Computed values

According to WC, Ti₂HfCN₂ (space group P3m1) (-1% equibiaxial strain in (0001)) has a N(E) within ~0.2 eV of EF of 0.367 states/eV per atom.
At the GGA-PBE level, Au2AgSn (space group P-6m2) (+1% biaxial strain in the (0001) plane) shows a N(E) within ~0.2 eV of EF of 0.482 states/eV per atom.
According to GGA-PBE, Sr₂TiNbO₆ (space group Fm-3m) has a N(E) within ~0.2 eV of EF of 0.204 states/eV per atom.
At the LDA level, MnCoPdCu (space group Pmm2) shows a N(E) within ~0.2 eV of EF of 0.958 states/eV per atom, an average Fermi velocity of 2.557 10⁵ m/s, a spin polarisation near the Fermi level of -58.09 % and a largest local spin magnetic moment μ_spin of 3.335 Bohr magnetons.
At the GGA-PBEsol level, Hf₂ZrSe₄Te₂ (space group C2/m) (+3.6% equibiaxial strain in (100), other strain components zero) shows a N(E) within ~0.2 eV of EF of 0.120 states/eV per atom.
At the LDA level, Ta2VN3 (space group P-6) (-2.25% biaxial strain in the (0001) plane, other dimensions held) (remark: doubtful) shows a N(E) within ~0.2 eV of EF of 0.174 states/eV per atom.
At the GGA-PBE level, CuSn4 (space group Ccce) (-3% biaxial strain in the (010) plane) shows a N(E) within ~0.2 eV of EF of 0.438 states/eV per atom, an energy relative to the unstrained structure of 18.26 meV atom⁻¹ and an average in-plane stress (σxx + σyy)/2 (tensile > 0) of -3.512 GPa.
At the GGA-PBEsol level, In₃GaTe₃Se (space group Immm) (uniaxially strained by +1.6% along [100]) shows a N(E) within ~0.2 eV of EF of 0.404 states/eV per atom and a uniaxial stress (+ tensile, − compressive) of 1.414 GPa.
At the WC level, MoAg (space group Cmmm) (-2.4% equibiaxial strain in (010)) shows a N(E) within ~0.2 eV of EF of 0.712 states/eV per atom and an average Fermi velocity of 5.705 10⁵ m/s.
At the r²SCAN level, Ni2GeSi (space group P21) shows a N(E) within ~0.2 eV of EF of 0.320 states/eV per atom.
According to RPBE, cubic SrRuO₃ has a N(E) within ~0.2 eV of EF of 0.428 states/eV per atom, a spin polarisation near the Fermi level of -4.77 % and a largest local spin magnetic moment μ_spin of 1.267 Bohr magnetons. Experiment gives SrRuO3 (Pnma) an ordered moment of 1.4 μB (for Ru, at a low temperature, by neutron diffraction, on a powder).
At the GGA-PBE level, FePtNiGa (space group F-43m) shows a N(E) within ~0.2 eV of EF of 0.948 states/eV per atom, an average Fermi velocity of 2.900 10⁵ m/s, a spin polarisation near the Fermi level of -50.81 % and a largest local spin magnetic moment μ_spin of 2.949 Bohr magnetons.
At the LDA level, SnNiPF (space group P4/mmm) (at 12 GPa) shows a N(E) within ~0.2 eV of EF of 0.891 states/eV per atom, an average Fermi velocity of 2.529 10⁵ m/s, a spin polarisation near the Fermi level of -72.92 % and a largest local spin magnetic moment μ_spin of 0.596 Bohr magnetons.
According to WC, rock-salt LaS (space group Fm-3m) has a N(E) within ~0.2 eV of EF of 0.548 states/eV per atom and an average Fermi velocity of 7.199 10⁵ m/s.
At the GGA-PBEsol level, B2 LuIr (space group Pm-3m) (+1% biaxial strain in the (001) plane) (remark: doubtful) shows a N(E) within ~0.2 eV of EF of 0.264 states/eV per atom and an average Fermi velocity of 2.688 10⁵ m/s.
At the LDA level, MoReS₂Se₂ (space group P3m1) shows a N(E) within ~0.2 eV of EF of 0.603 states/eV per atom.